| formula | space group | method | remark | result | experiment |
|---|---|---|---|---|---|
| DyPaO<sub>4</sub> | I4<sub>1</sub>/amd | HSE | 4f levels left out | calculated E<sub>g</sub> (direct) 4.68 eV | - |
| Rb<sub>2</sub>(SH)(SeH) | Pm | HSE | - | calculated E<sub>g</sub> (direct) 3.86 eV; calculated band gap including spin-orbit coupling 3.76 eV; density ρ 2.73 g/cc; signed distance to the hull of all other phases (positive above) 3 meV/atom | - |
| cubic ZnSe | - | HSE | - | calculated E<sub>g</sub> (direct) 2.48 eV | band gap = 2.7 eV (bulk) |
| AlCrO<sub>3</sub> | C2/c | HSE | - | calculated E<sub>g</sub> (direct) 4.86 eV; density ρ 4.22 g/cc; signed distance to the hull of all other phases (positive above) 26 meV/atom | - |
| Cs2MgO2 | Ibam | HSE | - | calculated E<sub>g</sub> (direct) 3.72 eV; calculated band gap including spin-orbit coupling 3.27 eV; density ρ 4.56 g/cc; signed distance to the hull of all other phases (positive above) 54 meV/atom | - |
| BaSr<sub>4</sub>Si<sub>2</sub>Se<sub>4</sub> | P2<sub>1</sub>/m | HSE | - | calculated E<sub>g</sub> (direct) 1.66 eV; calculated band gap including spin-orbit coupling 1.57 eV | - |
| Mg<sub>2</sub>As<sub>2</sub>O<sub>7</sub> | C2 | HSE | - | calculated E<sub>g</sub> (direct) 5.52 eV | - |
| BiSbF<sub>7</sub> | P1 | HSE | - | calculated E<sub>g</sub> (direct) 5.81 eV; calculated band gap including spin-orbit coupling 5.23 eV; density ρ 4.42 g/cc; signed distance to the hull of all other phases (positive above) -2 meV/atom | - |
| Ta2Ir2GeSi | P-4m2 | HSE | - | calculated E<sub>g</sub> (direct) 1.85 eV; calculated band gap including spin-orbit coupling 1.43 eV | - |
| Mg<sub>2</sub>MnGeO<sub>6</sub> | R-3 | r2SCAN+U | - | calculated E<sub>g</sub> (direct) 2.87 eV | - |
| Mg2InTaO6 | R3 | HSE | - | calculated E<sub>g</sub> (direct) 5.65 eV | - |
| ordered CdTe<sub>0.5</sub>S<sub>0.5</sub> | Pna2<sub>1</sub> | HSE | - | calculated E<sub>g</sub> (direct) 1.78 eV; calculated band gap including spin-orbit coupling 1.61 eV | - |
| ordered Mg<sub>0.25</sub>Zn<sub>0.75</sub>Te<sub>0.25</sub>S<sub>0.75</sub> | Cm | HSE | - | calculated E<sub>g</sub> (direct) 2.89 eV; calculated band gap including spin-orbit coupling 2.77 eV | - |
| KBiZn2Se4 | P-3m1 | HSE | - | calculated E<sub>g</sub> (direct) 2.34 eV; calculated band gap including spin-orbit coupling 1.43 eV; density ρ 5.35 g/cc; signed distance to the hull of all other phases (positive above) 69 meV/atom | - |
| Ca<sub>2</sub>P<sub>2</sub>Se<sub>6</sub> | R-3 | HSE | - | calculated E<sub>g</sub> (direct) 3.44 eV; calculated band gap including spin-orbit coupling 3.39 eV; density ρ 3.39 g/cc; signed distance to the hull of all other phases (positive above) 20 meV/atom | - |
| Cs<sub>3</sub>Al<sub>2</sub>H<sub>3</sub>F<sub>6</sub> | P6<sub>3</sub>/m | HSE | - | calculated E<sub>g</sub> (direct) 4.82 eV | - |
| NaLa(CN2)2 | I422 | HSE | - | calculated E<sub>g</sub> (direct) 4.44 eV | - |
| Sc2Se3 | R-3m | HSE | - | calculated E<sub>g</sub> (direct) 2.74 eV; calculated band gap including spin-orbit coupling 1.95 eV | Sc2Se3 (Fddd): band gap = 2.13 eV |
| CeZnMoO<sub>6</sub> | P2<sub>1</sub>2<sub>1</sub>2 | HSE | - | calculated E<sub>g</sub> (direct) 3.91 eV; calculated band gap including spin-orbit coupling 3.73 eV; density ρ 5.68 g/cc; signed distance to the hull of all other phases (positive above) 146 meV/atom | - |
| Li2B4N5H | Pnma | GGA-PBEsol | - | calculated E<sub>g</sub> (direct) 3.80 eV | - |
| PbCl2-type SnCl<sub>2</sub> | - | HSE | - | calculated E<sub>g</sub> (direct) 4.16 eV | band gap = 3.9 eV (300 K, diffuse reflectance) |
| ordered Na<sub>0.25</sub>Li<sub>0.75</sub>BC | P-3m1 | HSE06+D3 | - | calculated E<sub>g</sub> (direct) 2.02 eV; density ρ 2.44 g/cc; signed distance to the hull of all other phases (positive above) 3 meV/atom | - |
| CuTe<sub>2</sub>O<sub>4</sub>I | Pca2<sub>1</sub> | HSE | - | calculated E<sub>g</sub> (direct) 2.39 eV; calculated band gap including spin-orbit coupling 2.02 eV | - |
| WMo<sub>2</sub>S<sub>14</sub> | P312 | HSE06+D3 | - | calculated E<sub>g</sub> (direct) 2.39 eV; density ρ 3.53 g/cc | - |